DFT results

Compound  Symmetry  System  Theory  Average volume per atom [Å^3/atom]  experiment
hexagonal CdRbP  P6_3/mmc  -  DFT-r2SCAN  30.1  -
Sc4As3Te  Cmmm  -  DFT-PBEsol  20.9  -
hexagonal Al3AuCu2Zr3  P-62m  -  DFT-HSE06  17.3  -
monoclinic Ni2YLa  Pm  -  DFT-PBEsol  20.4  -
trigonal Ba3As2  P-3m1  -  PET-MAD-S 1.6 (machine-learned potential)  38.3  -
TiPtZn  P4mm  -  PET-OMat-S (machine-learned potential)  15.3  -
RuAl3  P-3m1  -  DFT-r2SCAN  15.0  -
TiTaWAl  Pmmm  -  DFT-r2SCAN  16.3  -
orthorhombic HgCd4Se2Te3  Imm2  -  DFT (LDA)  30.8  -
hexagonal Al4SiC4  -  uniaxial strain ε = +1.5% along [11-20]  DFT (LDA)  10.9  unstrained Al4SiC4 (P63mc): volume 11.20 Å³/atom (298 K, diffraction)
ScZnNiIn  F-43m  -  DFT-r2SCAN  16.2  -
tetragonal MnV2  I4/mmm  -1.5% biaxial strain parallel to (110)  DFT-HSE06  11.8  -
tetragonal SnC  P4_2/mnm  uniaxial strain ε = +0.5% along [001]  MACE-MPA-0 (machine-learned potential)  17.1  -
In2PBi  P3m1  -  BEEF-vdW  33.6  -
CsCl-type PdLi  -  -  DFT-r2SCAN  13.0  volume 13.31 Å³/atom (diffraction)
tetragonal GaCuPd4P  P4/mmm  -  DFT-PBEsol  14.1  -